[MACE-MPA-0 (machine-learned potential)] VHfS4 (Pc, monoclinic): G_Hill = 26.73 GPa, E_VRH = 67.83 GPa, ν_VRH = 0.269, longitudinal sound speed in the polycrystalline material = 3.942 km/s, shear sound speed (polycrystalline) = 2.217 km/s, Debye characteristic temperature from elastic data = 279.2 K
[WC] TiSSe, sheet, on the lattice of SnSSe: IP = 6.1 eV
[PBEsol] NiCoPd2O4 (P2/m, monoclinic), -4.5% [001] uniaxial strain, lateral dimensions fixed: D(E) averaged from about 0.2 eV below to about 0.2 eV above EF = 0.500 states/eV per atom, spin polarisation in the vicinity of the Fermi level = 56.27 %, largest atomic spin magnetic moment = 0.601 Bohr magnetons, E(ε) − E(0) = 37.67 meV atom⁻¹, σ_uniaxial (tensile > 0) = -26.91 GPa
[r2SCAN] Sn3HfO8 (P-42m, tetragonal): theoretical Eg^dir = 2.480 eV
[PBEsol] NiPtCo2Si4 (Pm, monoclinic), (001) in-plane biaxial strain of -0.5%: lattice parameter a = 5.133 Å, lattice parameter b = 3.316 Å, cell length c = 5.792 Å, ρ = 8.152 g/cm³, mean distance to the closest neighbouring atom = 2.278 Å, shortest Pt nearest-neighbour distance = 2.373 Å
[HSE06] cubic perovskite cesium trichlorostannate: theoretical energy band gap = 1.4 eV [measured: band gap 2.83 eV (cubic perovskite, powder, 300 K, UV-visible diffuse reflectance)]
[PBEsol] V3WSi2Ge2 (Pm, monoclinic): D(E) averaged from about 0.2 eV below to about 0.2 eV above EF = 0.661 states/eV per atom
[PBE] fluorite-type SrCl2 (Fm-3m), -2% biaxial strain in the (001) plane (remark: without LO-TO splitting): maximum zone-center phonon frequency (no LO-TO splitting) = 186 cm⁻¹
[HSE06@PBE] rhombohedral bismuth iodide (R-3, rhombohedral): theoretical Eg^dir = 2.986 eV [measured: smallest direct gap 1.96 eV (single crystal, spectroscopic ellipsometry)]
[PBE] alpha-tantalum metal, under +1.12% shear between [110] and [001]: D(E) averaged from about 0.2 eV below to about 0.2 eV above EF = 1.351 states/eV per atom, Fermi-surface average of vF = 5.857 10⁵ m/s, E(ε) − E(0) = 0.509 meV atom⁻¹, σ_shear = 0.847 GPa
[PBE] Zn2STe (P-4m2), -3% biaxial strain in the (001) plane: E(ε) − E(0) = 11.15 meV atom⁻¹, avg. in-plane stress (+ = tension) = -2.446 GPa
[LDA] BiAuPI (R3m, rhombohedral) (remark: without LO-TO splitting): maximum zone-center phonon frequency (no LO-TO splitting) = 234 cm⁻¹
[r2SCAN] ordered Mg0.5Cd0.5SnO3 (R3, rhombohedral), ε_[0001] = +3%, uniaxial: volume = 12 Å³/atom
[rigid-ion Morse (force field)] ordered Sn0.25Ge0.5Si0.25O2 (Imm2, orthorhombic): volume = 10 Å³/atom
[PBE] Ni4CeSi (Cmmm, orthorhombic): formation energy = -0.6 eV per atom
[PET-MAD-S 1.6+D3(BJ) (machine-learned potential)] zinc-blende InSb (F-43m): bulk modulus B = 45 GPa [measured: bulk modulus 46.9 GPa (298 K, from single-crystal elastic constants)]